cubic SrTiO3 in Pm-3m / LDA / VRH Poisson's ratio 0.242 / polycrystalline longitudinal sound velocity 8.334 km/s / v_t (polycrystal) 4.864 km/s / θ_D^el 711.1 K [observed: Poisson's ratio 0.232 (bulk), longitudinal speed of sound 8.029 km/s (perovskite, cubic, 298 K, Hill average of single-crystal constants, ultrasonic pulse), transverse speed of sound 4.78 km/s (perovskite structure, polycrystal), Debye temperature 433 K (oxygen-deficient, n-type)]
L12 AuCu3 in Pm-3m / GGA-PBE / VRH Poisson's ratio 0.352 / polycrystalline longitudinal sound velocity 4.123 km/s / v_t (polycrystal) 1.968 km/s / θ_D^el 276.6 K [observed: Debye temperature 285 K (calorimetric, low-temperature limit)]
Ag in Fm-3m / r²SCAN / VRH Poisson's ratio 0.368 / polycrystalline longitudinal sound velocity 3.749 km/s / v_t (polycrystal) 1.716 km/s / θ_D^el 222.6 K [observed: Poisson's ratio 0.367 (293 K, isotropic aggregate), longitudinal speed of sound 3.65 km/s (isotropic), transverse speed of sound 1.59 km/s (polycrystal, 293 K), Debye temperature 215 K (fcc)]
rock-salt AgBr in Fm-3m, started as P21/m / r2SCAN+D3(BJ)+SOC / VRH Poisson's ratio 0.399 / polycrystalline longitudinal sound velocity 3.097 km/s / v_t (polycrystal) 1.270 km/s / θ_D^el 149.2 K [observed: Poisson's ratio 0.399 (rock salt, single crystal, 300 K, Hill average of measured single-crystal constants, ultrasonic pulse), longitudinal speed of sound 2.9 km/s, Debye temperature 150 K]
PdSe2 in Pa-3 / r2SCAN+rVV10 / VRH Poisson's ratio 0.410 / polycrystalline longitudinal sound velocity 4.084 km/s / v_t (polycrystal) 1.592 km/s / θ_D^el 198.3 K
zinc-blende aluminium phosphide in F-43m, lattice parameters set to GaP values / GGA-PBE / VRH Poisson's ratio 0.253 / polycrystalline longitudinal sound velocity 7.893 km/s / v_t (polycrystal) 4.539 km/s / θ_D^el 544.4 K [observed: unstrained AlP (F-43m): Debye temperature 687 K (300 K)]
MnSe in Fm-3m / r²SCAN (remark: not the ground state) / VRH Poisson's ratio 0.267 / polycrystalline longitudinal sound velocity 4.761 km/s / v_t (polycrystal) 2.685 km/s / θ_D^el 325.1 K [observed: Debye temperature 360 K (cubic)]
NbFeSb in F-43m / GGA-PBE / VRH Poisson's ratio 0.292 / polycrystalline longitudinal sound velocity 5.646 km/s / v_t (polycrystal) 3.059 km/s / θ_D^el 390.6 K [observed: Debye temperature 375 K (polycrystal, calorimetric, C/T vs T² fit below 11 K)]
simple cubic arsenic / LDA / VRH Poisson's ratio 0.292 / polycrystalline longitudinal sound velocity 4.778 km/s / v_t (polycrystal) 2.589 km/s / θ_D^el 321.3 K [observed: As (rhombohedral, R-3m): Debye temperature 285 K (mean value)]
rock-salt scandium mononitride in Fm-3m / LDA / VRH Poisson's ratio 0.190 / polycrystalline longitudinal sound velocity 10.13 km/s / v_t (polycrystal) 6.267 km/s / θ_D^el 928.0 K [observed: Debye temperature 721 K]
C1 In1 Ti3 in Pm-3m, lattice parameters set to Sc3InC values / GGA-PBEsol / VRH Poisson's ratio 0.149 / polycrystalline longitudinal sound velocity 5.050 km/s / v_t (polycrystal) 3.242 km/s / θ_D^el 402.3 K
galena (PbS) in Fm-3m / vdW-DF-cx / VRH Poisson's ratio 0.267 / polycrystalline longitudinal sound velocity 3.657 km/s / v_t (polycrystal) 2.062 km/s / θ_D^el 229.0 K [observed: Poisson's ratio 0.28 (galena, isotropic mean value for mineral), longitudinal speed of sound 4080 m/s (cubic, 298 K), transverse speed of sound 1910 m/s (NaCl type), Debye temperature 229 K (from elastic constants)]
cubic gallium(III) phosphide / GGA-PBE / VRH Poisson's ratio 0.229 / Vickers hardness H_V from an empirical formula 7.672 GPa / polycrystalline longitudinal sound velocity 6.011 km/s / v_t (polycrystal) 3.562 km/s / θ_D^el 426.6 K [observed: Poisson's ratio 0.305 (298 K), Knoop hardness 945 kgf/mm² (sphalerite, 25 g load), longitudinal speed of sound 6.33 km/s, transverse speed of sound 3.75 km/s, Debye temperature 445 K (cubic, 300 K)]
As1 K2 O6 Ta1 in Fm-3m / GGA-PBEsol / VRH Poisson's ratio 0.211 / polycrystalline longitudinal sound velocity 7.806 km/s / v_t (polycrystal) 4.722 km/s / θ_D^el 689.7 K
B20 osmium monosilicide / GGA-PBEsol / VRH Poisson's ratio 0.339
gray tin (elemental tin) / GGA-PBE / VRH Poisson's ratio 0.259 / Vickers hardness H_V from an empirical formula 3.186 GPa / polycrystalline longitudinal sound velocity 3.465 km/s / v_t (polycrystal) 1.977 km/s / θ_D^el 197.2 K [observed: Debye temperature 210 K (gray); Sn (I41/amd): Poisson's ratio 0.36, Vickers hardness 5 kgf/mm² (typical value), longitudinal speed of sound 3.32 km/s (293 K, isotropic solid), transverse speed of sound 1.67 km/s (polycrystal, 295 K)]